Calculated properties

## rhombohedral CrMo2VO6 (R3), at 8 GPa
PBEsol results
volume: 9.4 Å³/atom

## trigonal Cd5CaP4 (P-3m1)
r2SCAN results
volume: 21.9 Å³/atom

## trigonal In3Pd2Ni (P-3m1)
SevenNet-0 (machine-learned potential) results
volume: 17.3 Å³/atom

## monoclinic Sc3Cd3Sb3SeS2 (Cm)
PET-OMat-S (machine-learned potential) results
volume: 31.6 Å³/atom

## rhombohedral Al4In4NAs7 (R3m)
PBE0 results
volume: 23.8 Å³/atom

## NaTl-type AlLi, +2.25% biaxial strain in the (110) plane
r2SCAN+D3(BJ)-ATM results
volume: 16.3 Å³/atom

## NiSi2 (Fm-3m)
GFN1-xTB (tight binding) results
volume: 15.0 Å³/atom
experiment: volume 13.17 Å³/atom (diffraction)

## Cr6PdPtN2 (Fm-3m)
MS-B86bl results
volume: 11.0 Å³/atom

## orthorhombic CuZnLi2Fr2Po4 (C222)
HSE06 results
volume: 34.0 Å³/atom

## monoclinic Bi3AgO6 (P2/m)
r2SCAN results
volume: 15.3 Å³/atom

## orthorhombic AlGa2N2P (Imm2), +0.8% biaxial strain in the (001) plane
PBEsol results
volume: 13.8 Å³/atom

## tetragonal GaIn2Sb3 (I-4m2)
LDA results
volume: 31.7 Å³/atom

## tetragonal MgCaS2 (P4/mmm)
PBEsol results
volume: 20.1 Å³/atom

## D022 Ni3Ta, -1.2% biaxial strain in the (001) plane
BEEF-vdW results
volume: 12.4 Å³/atom
experiment: unstrained Ni3Ta (I4/mmm): volume 12.26 Å³/atom (diffraction)

## hexagonal WAs2 (P63/mmc)
MACE-MPA-0 (machine-learned potential) results
remark: doubtful: it relaxed to a cell whose proportions differ from the given one's by over 8%
volume: 18.9 Å³/atom

## cubic ordered Mg0.75Cd0.25O (P-43m)
LDA results
volume: 12.4 Å³/atom

## monoclinic ordered AsSeI0.75Br0.25 (Cm)
HSE06+D3(BJ) results
volume: 27.6 Å³/atom

## orthorhombic ordered Cd0.6Zn0.4Se0.4Te0.6 (Imm2), -1% biaxial strain in the (010) plane
r2SCAN results
volume: 29.5 Å³/atom

## rhombohedral H4PbNCl3 (R3), at 4 GPa
PET-MAD-S 1.6 (machine-learned potential) results
volume: 17.4 Å³/atom

## tetragonal Al4Ti2Sc (I4/mmm)
HSE06 results
volume: 17.4 Å³/atom

## rhombohedral NiB4 (R-3m), -1% biaxial strain in the (0001) plane
SG4 results
volume: 7.1 Å³/atom

## orthorhombic ZnCuRhMg (Pmmm)
MACE-MPA-0 (machine-learned potential) results
volume: 14.3 Å³/atom

## K4Ca2Cd2Bi3Sb (Fmm2)
r2SCAN results
volume: 36.0 Å³/atom

## HfZrN (Cmmm)
r2SCAN-L results
volume: 15.8 Å³/atom

## Cu2Si (Immm)
PBEsol results
volume: 11.9 Å³/atom

## monoclinic TiHf2Se4Te2 (C2/m)
rVV10 results
volume: 26.8 Å³/atom

## monoclinic Ru2Mo2CN (Pm)
PET-OMat-S (machine-learned potential) results
volume: 11.6 Å³/atom

## InB3P3Sb (P3m1)
PBEsol results
volume: 15.9 Å³/atom

## Sn2STe (R-3m)
r2SCAN results
volume: 28.2 Å³/atom

## chalcopyrite InLiTe2 (I-42d)
HSE06 results
volume: 33.2 Å³/atom

## orthorhombic AlIn6AsSb6 (Imm2)
HISS results
volume: 32.5 Å³/atom

## cubic SnLa3O (Pm-3m), -1.6% biaxial strain in the (001) plane
PBEsol results
volume: 24.3 Å³/atom